According to r2SCAN meta-GGA, AuLa in Pnma has a lattice constant a of 7.629 Å, a lattice constant b of 4.872 Å, a lattice constant c of 5.939 Å, a density of 10.11 g/cm³, a mean distance to the nearest neighbour of 3.120 Å and a shortest distance between two atoms of 3.090 Å. When it is measured, a = 7.605 Å (single crystal, 295 K, single-crystal X-ray diffraction, on the paper's own axes). At the DFT (PBEsol) level, the (1 1 0) Ru4TaTi3 surface in P4/mmm (8.7 Å film) shows a surface energy of 2.70 J/m².